MgSc2HfTe6 in P-31m was studied in r2SCANh, where its computed min. direct gap equals 1.93 eV, its density equals 5.79 g/cm3 and its E_compound − E_competing phases equals 29 meV/atom.

Na2BaCuGaSi3 in Pmn21 was studied in r²SCAN, where its compression modulus equals 41 GPa.

HgGa2Se2S2 in C2 was studied in r²SCAN, where its computed min. direct gap equals 1.63 eV.

CaLaAl3O7 in P21 was studied in PBEsol ΔSCF, scaled to measurement, where its estimated lowest 4f→5d absorption energy of Ce³⁺ equals 3.31 eV.

Within the study of adsorption in HSE06 (starting from r2SCAN's structures), the (11-1) surface of Rb2VSe3 in C2/m (slab: large) is found to have an E_ad of H using HSE06 of -0.03 eV.

Within HSE06, Mg2CdZn2S5 in Pmm2 is found to have a computed E_gap of 3.2 eV.

Within r²SCAN, Y2Po2O7 in Fd-3m is found to have a cell volume per atom of 15 Å³ per atom.

Measurements on SnSe (Pnma) find a band gap of 0.9 eV (approximate). orthorhombic SnSe in Pnma was studied in HSE06, where its computed E_gap equals 1.0 eV.

Zr11N12 in P-3m1 was studied in r²SCAN, where its density equals 6.94 g/cm3, its E_compound − E_competing phases equals 58 meV/atom, its cohesion energy equals 7.06 eV/atom and its total density of states (TDOS) at E_F equals 0.26 per eV per atom.

Within r²SCAN, K5Mo4SbO16 in P-1 (no spin) is found to have a cell volume per atom of 17 Å³ per atom.

Within GGA-PBEsol, TaWB2 in C2/m is found to have a modulus of rigidity (G) of 210 GPa and an elastic modulus (E) of 521 GPa.

Within r²SCAN, Zr2Be4H3 in Pm is found to have a magnetic moment of 0.0 μB per atom.

When KInSe2 (C2/c) is measured, the volume is 31.17 Å³/atom (diffraction). Within HSE06+D3, KInSe2 in C2/c is found to have a cell volume per atom of 30 Å³ per atom.

Si41C39 in Cm was studied in HSE06, where its computed E_gap equals 2.8 eV.

As measured, WO3 (P21/c) has a volume of 13.22 Å³/atom (diffraction). WO3 in Cc was studied in r2SCAN+U, where its cell volume per atom equals 17 Å³ per atom.

Pb13Bi10Te15 in C2/m was studied in r2SCAN+rVV10, where its magnetic moment equals 0.0 μB per atom.

Within r²SCAN, Zr2Te in P4/nmm is found to have a cell volume per atom of 25 Å³ per atom.

Within r2SCAN+rVV10, Ag4TiSnS6 in P3 is found to have a cell volume per atom of 20 Å³ per atom.

Ca3Ga2As2S2 in P63/mmc was studied in r²SCAN, where its magnetic moment equals 0.0 μB per atom.

the V4Mo3Tc(10-10) surface in R-3m was studied in r²SCAN, where its surface energy σ equals 3.2 J m-2.

Within HSE06, OsTeS in P213 is found to have a computed min. direct gap of 1.12 eV and a computed band gap with SOC of 0.64 eV.

In the lab, MgPt (P213) shows a formation enthalpy of -157 kJ/mol (give or take 0.022, at 298 K, by solution calorimetry). MgPt in P4/mmm was studied in r²SCAN, where its ΔH_f equals -0.9 eV/atom.

Ni9Pt in P4/m was studied in r²SCAN, where its density equals 10.84 g/cm3, its E_compound − E_competing phases equals 8 meV/atom, its cohesion energy equals 4.78 eV/atom and its total density of states (TDOS) at E_F equals 1.19 per eV per atom.

Sc5B4N2H2 in R-3m was studied in r²SCAN, where its magnetic moment equals 0.0 μB per atom.